{"compound": "RbErO2", "space_group": "R-3m, #166", "method": "PBEsol, at 300 K with vibrations", "vibrationally corrected PBEsol equilibrium volume at 300 K [Å³/atom]": 16.53, "measured": "volume 16.66 Å³/atom (diffraction)"}
{"compound": "SrAu4Cd2", "space_group": "I4/mmm, #139", "method": "PBEsol, at 300 K with vibrations", "vibrationally corrected PBEsol equilibrium volume at 300 K [Å³/atom]": 20.76}
{"compound": "Ti2BC", "space_group": "Cmcm, #63", "method": "PBEsol, at 300 K with vibrations", "vibrationally corrected PBEsol equilibrium volume at 300 K [Å³/atom]": 10.41}
{"compound": "PaOs2", "space_group": "I-42d, #122", "method": "PBEsol, at 300 K with vibrations", "vibrationally corrected PBEsol equilibrium volume at 300 K [Å³/atom]": 17.60}
{"compound": "Tm2ZnGa3", "space_group": "P3m1, #156", "method": "PBEsol, at 300 K with vibrations", "vibrationally corrected PBEsol equilibrium volume at 300 K [Å³/atom]": 18.93}
{"compound": "ScHf3B2N3", "space_group": "P3m1, #156", "method": "PBEsol, at 300 K with vibrations", "vibrationally corrected PBEsol equilibrium volume at 300 K [Å³/atom]": 10.89}
{"compound": "NaAgTe", "space_group": "P4/nmm, #129", "method": "PBEsol, at 300 K with vibrations", "vibrationally corrected PBEsol equilibrium volume at 300 K [Å³/atom]": 25.59}
{"compound": "Mg3Rh4As", "space_group": "Im-3m, #229", "method": "PBEsol, at 300 K with vibrations", "vibrationally corrected PBEsol equilibrium volume at 300 K [Å³/atom]": 14.22}
{"compound": "Tm4RhHg3", "space_group": "P4/mmm, #123", "method": "PBEsol, at 300 K with vibrations", "vibrationally corrected PBEsol equilibrium volume at 300 K [Å³/atom]": 22.47}
{"compound": "Li3TbTl4", "space_group": "Im-3m, #229", "method": "PBEsol, at 300 K with vibrations", "vibrationally corrected PBEsol equilibrium volume at 300 K [Å³/atom]": 22.98}
{"compound": "SmBN2", "space_group": "R-3m, #166", "method": "PBEsol, at 300 K with vibrations", "vibrationally corrected PBEsol equilibrium volume at 300 K [Å³/atom]": 15.03}
{"compound": "CaHg3", "space_group": "Pm-3m, #221", "method": "PBEsol, at 300 K with vibrations", "vibrationally corrected PBEsol equilibrium volume at 300 K [Å³/atom]": 24.61}